SevenNet-0 (machine-learned potential) run on ZnCd2WN4 (Pc), +1.5% (001) biaxial strain finished: mean atomic volume = 15.0 Å3/atom
DFT-PBE run on WVS2Te2 (P-6m2) finished: DOS within ~0.2 eV of EF = 0.347 states/eV per atom, DOS spin polarization near EF = -35.66 %, maximum local spin moment = 0.877 μ_B
DFT-PBEsol run on ordered Hg0.5Zn0.5S (P3m1) (remark: without LO-TO splitting) finished: highest-frequency Γ mode without LO–TO splitting = 325 cm^-1
PET-MAD-S 1.6 (machine-learned potential) run on PbSbAsO6 (P312) finished: mean atomic volume = 13.8 Å3/atom
DFT-PBE run on MnPtNi2 (Pmm2) finished: mean atomic volume = 12.9 Å3/atom
DFT-PBEsol run on hexagonal La2O3, under 6 GPa finished: low-frequency dielectric constant = 22.0 [measured: La2O3 (hexagonal, P-3m1) at ambient pressure: static permittivity 30]
revPBE run on hexagonal WSi2, -4.5% (0001) biaxial strain (remark: without LO-TO splitting) finished: highest-frequency Γ mode without LO–TO splitting = 475 cm^-1 [measured: WSi2 (I4/mmm): highest zone-centre phonon 450 cm⁻¹ (film, Raman scattering)]
RPBE run on W5Ir (Cmmm), under 7.5 GPa finished: mean atomic volume = 15.8 Å3/atom
DFT-PBE run on Ga2AlAs2Sb (I-4m2), -0.5% (001) biaxial strain finished: unit-cell parameter a = 4.164 angstrom, lattice parameter c = 17.71 angstrom, density = 4.738 g/cm3, average nearest-neighbor distance = 2.531 angstrom, minimum first-shell distance around Al = 2.502 angstrom, longest Al bond length in the first coordination shell = 2.502 angstrom
PBE0+D3(BJ) run on Y3In2Al2GaN8 (Cm), +1.2% strain applied along the [100] axis finished: calculated electronic band gap = 2.97 eV
DFT (LDA) run on ZnSnO3 (C2/m), -1.5% uniaxial strain along [001] finished: strain energy per atom = 0.953 meV/atom, uniaxial tensile stress (negative in compression) = -1.521 GPa
DFT-PBEsol run on rock-salt HgTe (Fm-3m) finished: DOS within ~0.2 eV of EF = 0.566 states/eV per atom, average electron speed at the Fermi level = 8.680 10⁵ m/s
rSCAN run on AgScF4 (R-3m) finished: mean atomic volume = 12.9 Å3/atom
DFT-PBEsol run on Ba2BiTaO6 (R-3) finished: calculated lowest direct band-gap energy E_dir = 2.469 eV [measured: Ba2BiTaO6 (R-3): band gap 3.2 eV (film, 40 nm, optical absorption)]
DFT-PBE run on Sc2MnS4 (Fd-3m), -1.6% strain applied along the [001] axis finished: density = 3.057 g/cm3, average nearest-neighbor distance = 2.452 angstrom, minimum first-shell distance around Sc = 2.577 angstrom, longest Sc bond length in the first coordination shell = 2.591 angstrom, mean ε_trans = 0.588 % [measured: unstrained Sc2MnS4 (spinel, Fd-3m): density 3.03 g/cm³]
PET-OMat-S (machine-learned potential) run on Li2AgCd (F-43m) (remark: without LO-TO splitting) finished: highest-frequency Γ mode without LO–TO splitting = 329 cm^-1
DFT (r2SCAN) run on Na6ZnGe2 (C2/m) finished: DOS within ~0.2 eV of EF = 0.042 states/eV per atom
MACE-MPA-0 (machine-learned potential) run on TiWAl2 (Cmmm) finished: mean atomic volume = 15.6 Å3/atom
GFN1-xTB (tight binding) run on ordered Sn0.5Ge0.25Si0.25 (P-4m2), -0.5% strain applied along the [110] axis finished: mean atomic volume = 27.9 Å3/atom
DFT-PBEsol run on Mg3ReH7 (P6_3/mmc) finished: formation energy from the elements = -0.30 eV per atom
DFT-PBE run on ordered Si0.5Ge0.5 (Pm) finished: mean atomic volume = 22.1 Å3/atom
DFT-PBE run on Pd2GeBi (Cm), -1% strain applied along the [100] axis finished: longest Ge bond length in the first coordination shell = 2.978 angstrom, mean ε_trans = 0.421 %
SevenNet-l3i5 (machine-learned potential) run on ordered Sr0.5Ba0.5HfO3 (Fm-3m) finished: mean atomic volume = 14.5 Å3/atom
DFT-PBE run on InGaAl2Se6 (Cm) finished: formation energy from the elements = -0.63 eV per atom